Benchmark for Na2In2B2P4O16(OH)2 (P21/c)

Volume
- calculated, DFT (r2SCAN): 11.15 Å³/atom
- lab: 11.17 Å³/atom (diffraction)
- lab: 11.12 Å³/atom (diffraction)